We ran GGA-PBEsol on Sc-site Mg (Mg_{Sc}) in NaScO2 (I41/amd) (1 in every 8 substituted) and found that its energy of substitution is 4.7 eV.
When a sheet of Ta2Se5 (Pmmn) (1-layer) is calculated with HSE06@PBE, the ionization energy is 6.6 eV.
We ran HSE on the (100) surface of Hg5Se4Te (I-4m2) (8.8 Å film) and found that its ionization energy is 5.6 eV.
When neutral antisite Ru on the Cu sublattice (Ru_{Cu}) in RuCuAl (Fmmm) (24-atom supercell, elemental reference states) is calculated with GGA-PBE (remark: doubtful: it includes the strain energy of another functional's geometry), the defect formation energy is 0.6 eV.
When Ta3NbV2N6 (P-6) is calculated with PET-OMat-S (machine-learned potential), the volume is 11 Å³/atom.
When a neutral Ti vacancy (next to 6 Se) in TiMoSSe3 (P3m1) (36-atom cell, from the pure elements) is calculated with PBE+D3(BJ), the defect formation energy is 4.8 eV.
We ran GGA-PBEsol on a (001) film of SrSnP (~9 Å thick, indexed on the ordered crystal's axes, outermost Sn replaced by In) and found that its ionization energy is 4.7 eV.
We ran LDA on a rutile TiO2(001) slab (8.8 Å thick) and found that its CBM depth below vacuum is 4.2 eV. When TiO2 (rutile, P42/mnm) is measured, the electron affinity is 3.9 eV (approximate).
We ran r²SCAN+D4 on ordered InAl0.5Ga0.5S3 (R3) (remark: doubtful: it includes the strain energy of another functional's geometry) and found that its enthalpy of mixing ΔH_mix from the R32 end members InGaS3 and InAlS3 is -0.635 meV per atom.
We ran GGA-PBEsol on an ordered Si2.5Ge1.5C(010) slab (Cm) (3.5 Å thick) and found that its average distance from each atom to its closest neighbor is 2.027 angstrom, its slab thickness between the outermost nuclei is 3.489 angstrom and its smallest interatomic separation is 1.799 angstrom.
We ran GGA-PBEsol on a Ti(10-10) slab (P6/mmm) (14.5 Å thick) and found that its WF is 3.5 eV. Measurements on Ti (P63/mmc) find a work function of 4.33 eV.
We ran GGA-PBE on an IrCoGeSi(001) slab (P21) (4.8 Å thick) and found that its E_surf is 1.1 J/m^2.
When a (10-10) film of ScAgGe (about 8 Å thick (on the ordered crystal's own axes), with Au for the outermost Ag) is calculated with GGA-PBEsol, the average distance from each atom to its closest neighbor is 2.655 angstrom, the vertical distance between the top and bottom atoms is 6.385 angstrom and the minimum distance d_min from a substitution site to any atom in the rest of the slab is 2.567 angstrom.
When an ordered Hg0.5Mg0.5Se0.5Te0.5(11-20) slab (R3m) (11.2 Å thick) is calculated with GGA-PBE, the E_surf is 0.2 J/m^2.
We ran GGA-PBE on a Ga2GeSiO7(010) slab (Cm) (12.2 Å thick) and found that its E_surf is 1.4 J/m^2.
We ran LDA on ordered AlAs0.5P0.5 (P21/m) (remark: doubtful) and found that its electron band mass is 0.18 m₀.